With vdW-DF3-opt2, we obtain for Hf₄RhIn (P4/mmm, No. 123) a calculated bandgap of 0.00 eV.
Calculations on ordered Hf₀.₅Ti₀.₅SiO₄ (C222, No. 21) (uniaxial ε_[010] = -2.25%, ε⊥ = 0) with DD-PBE0 yield a calculated bandgap of 4.80 eV.
With HISS+SOC, we obtain for Cs2Li3At5 (C2/m) (+3.6% biaxial strain in the (100) plane) a calculated bandgap of 3.10 eV.
Calculations on Cs₂AuI (Fm3̄m, No. 225) with hybrid DFT (HSE06) yield a calculated bandgap of 3.49 eV.
Experimentally, unstrained CuInS2 (chalcopyrite, I-42d) has a band gap of 1.55 eV (single crystal, optical absorption). Calculations on chalcopyrite copper indium sulfide (+2% equibiaxial strain in (001)) with LDA+SOC yield a calculated bandgap of 0.00 eV.
When In0.5Al0.5P (zincblende random alloy, F-43m) is measured, the smallest direct gap is 2.6 eV (film, low-temperature optical absorption). With DFT (LDA), we obtain for ordered In₀.₅Al₀.₅P (I4̄2d, No. 122) (+3% (001) biaxial strain, out-of-plane dimension fixed) a calculated bandgap of 1.30 eV.
Calculations on BeCd₃S₄ (P4̄3m, No. 215) with M08-HX yield a calculated bandgap of 4.86 eV.
Calculations on Nb₂W₂MoC₅ (P3m1, No. 156) with hybrid DFT (HSE06) yield a calculated bandgap of 0.00 eV.
Calculations on Y₃CuZn₂ (P4/mmm, No. 123) with r2SCAN+SOC yield a calculated bandgap of 0.00 eV.
Calculations on ordered AgIn₀.₅Ga₀.₅F₃ (C2/m, No. 12) (using the Ag₂AuGaF₆ cell parameters) with B1WC yield a calculated bandgap of 1.46 eV.
Calculations on MgGa₂Se₃Te (P1, No. 1) with DFT (r2SCAN) yield a calculated bandgap of 2.19 eV.
Calculations on MnPtO₄ (P1̄, No. 2) with PBEsol+DMFT yield a calculated bandgap of 1.43 eV.
With hybrid DFT (HSE06), we obtain for Y3RuNi2 (P4/mmm) a calculated bandgap of 0.00 eV.
With PBE0, we obtain for Al₆GaP₃As₄ (R3m, No. 160) a calculated bandgap of 2.58 eV.
With hybrid DFT (HSE06), we obtain for InGa₂P₃ (Cc, No. 9) a calculated bandgap of 2.19 eV.
With DFT (LDA), we obtain for YZrAg₂ (Amm2, No. 38) a calculated bandgap of 0.00 eV.
With PBEsol+DMFT, we obtain for TaCrN (P4/nmm, No. 129) (using the ZrCrN cell parameters) a calculated bandgap of 0.00 eV.
Calculations on Ca₂HgNAs (P4/mmm, No. 123) with DFT (r2SCAN) yield a calculated bandgap of 0.00 eV.
With MS-PBEl, we obtain for PbTe₃ (P4/mmm, No. 123) a calculated bandgap of 0.00 eV.
Calculations on 3R-LaCuO₂ with optPBE-vdW yield a calculated bandgap of 2.65 eV.
Calculations on TaNbW₂C₃ (R3m, No. 160) with DFT-PBEsol yield a calculated bandgap of 0.00 eV.
Calculations on Sr₂Pt₂GaGe (P4mm, No. 99) with hybrid DFT (HSE06) yield a calculated bandgap of 0.00 eV.
Experiment gives KMgBi (P4/nmm) at ambient pressure a band gap of 0.02 eV (single crystal, 5.2 K, scanning tunnelling spectroscopy). With LDA (VWN)+SOC, we obtain for KMgBi (P4/nmm, No. 129) (P = 2 GPa) a calculated bandgap of 0.00 eV.
Calculations on La₂CdAl₇ (P4mm, No. 99) with hybrid DFT (HSE06) yield a calculated bandgap of 0.00 eV.